DFT results

When intermetallic Ta2Nb2Co (space group I4/mmm) is calculated with HSE, the calculated energy gap is 0.0 eV.

We ran HSE on GeS2 (space group Pna2_1) (fixed SiS2 cell) and found that its calculated energy gap is 3.4 eV. Experimentally, unstrained GeS2 (phase not stated) has a band gap of 3.4 eV.

When Mn2B2Si (space group Cmmm) (-0.8% biaxial strain in the (001) plane) is calculated with WC, the calculated energy gap is 0.0 eV.

When YAuSO (space group Cm) is calculated with HSE, the calculated energy gap is 2.6 eV.

When the magnesium cadmium zinc telluride MgCdZn4Te6 (space group P3m1) is calculated with HSE, the calculated energy gap is 1.9 eV.

When solid hydrogen peroxide (HO) (space group P4_12_12) is calculated with HSE06+D3, the calculated energy gap is 7.3 eV.

When the yttrium zirconium tantalum oxide YZrTaO6 (space group P4_2nm) is calculated with GGA-PBEsol, the calculated energy gap is 3.3 eV.

When NaLi2H3I2ClBr3 (space group P1) is calculated with HSE, the calculated energy gap is 5.2 eV.

We ran HSE on rhombohedral GeTe and found that its calculated energy gap is 0.7 eV. Experiment gives GeTe (R3m) a band gap of 0.6 eV (distorted rock salt).

We ran HSE06+D3(BJ) on LaY3O4Br2I2 (space group I4mm) and found that its calculated energy gap is 4.6 eV.

We ran r²SCAN+rVV10 on intermetallic Fe2NiRu5 (space group I4/mmm) and found that its calculated energy gap is 0.0 eV.

We ran HISS on As2O3 (space group P31c) (at 5 gigapascals) and found that its calculated energy gap is 4.3 eV. Experimentally, As2O3 (phase not stated) at ambient pressure has a band gap of 4.0 eV (approximate value).

We ran HISS+SOC on La2IrAg (space group P4/mmm) and found that its calculated energy gap is 0.0 eV.

When the lutetium indium selenide LuInSe2 (space group R3m) (biaxially strained by +0.5% in the (0001) plane) is calculated with r²SCAN, the calculated energy gap is 0.8 eV.

We ran HSE on the zirconium niobium antimonide ZrNbSb (space group I4/mmm) and found that its calculated energy gap is 0.0 eV.

When B3 BeTe (-2.25% uniaxial deformation along [110], cell otherwise fixed) is calculated with r²SCAN, the calculated energy gap is 2.2 eV. Measurements on unstrained BeTe (F-43m) find a band gap of 2.8 eV.

We ran DFT-LDA on the indium selenide InSe (space group C2/m) (-4.5% uniaxial deformation along [001], cell otherwise fixed) and found that its calculated energy gap is 0.9 eV. As measured, unstrained InSe (rhombohedral, R3m) has a band gap of 1.32 eV (indirect).

When scheelite-type SrWO4 (-0.75% [110] uniaxial strain) is calculated with r²SCAN, the calculated energy gap is 5.0 eV.

We ran GGA-PBEsol on Si2GeSn (space group R3m) (at 2 GPa) and found that its calculated energy gap is 0.0 eV.

We ran r²SCAN on intermetallic Mg2Sc6Fe3Co (space group I4mm) and found that its calculated energy gap is 0.0 eV.

We ran HSE on Cd8Se5Te3 (space group P3m1) and found that its calculated energy gap is 0.9 eV.

We ran MS2 on GeSi5C5Sn (space group P3m1) (at 5 gigapascals) and found that its calculated energy gap is 0.0 eV.

We ran HSE on LaY2C3O9F3 (space group Amm2) and found that its calculated energy gap is 6.6 eV.

We ran GGA-PBEsol on Ag2HgBr2I2 (space group P1) and found that its calculated energy gap is 1.1 eV.

We ran r²SCAN+rVV10 on the palladium boride PdB (space group Cmcm) and found that its calculated energy gap is 0.0 eV.

When BaRuIrAs2 (space group I-4m2) is calculated with WC, the calculated energy gap is 0.0 eV.

We ran GGA-PBEsol on AlTeSe (space group P1) (fixed ScTeSe cell) (remark: doubtful: the gap is so narrow that the bands may be crossed or inverted) and found that its calculated energy gap is 0.0 eV.

We ran HSE on ScBC (space group P6_3/mmc) and found that its calculated energy gap is 0.0 eV.

We ran GGA-PBEsol on ordered Mo0.5W0.5N (space group P-6m2) (fixed ZrWN2 cell) and found that its calculated energy gap is 0.0 eV.

When the calcium gold silver germanide CaAuAgGe2 (space group I-4m2) is calculated with optB88-vdW, the calculated energy gap is 0.0 eV.

We ran HSE03 on ordered Ta1.75Nb0.25Mo (space group I4/mmm) and found that its calculated energy gap is 0.0 eV.

We ran GGA-PBEsol on intermetallic RuPd5 (space group P-62m) (+3% [11-20] uniaxial strain) and found that its calculated energy gap is 0.0 eV.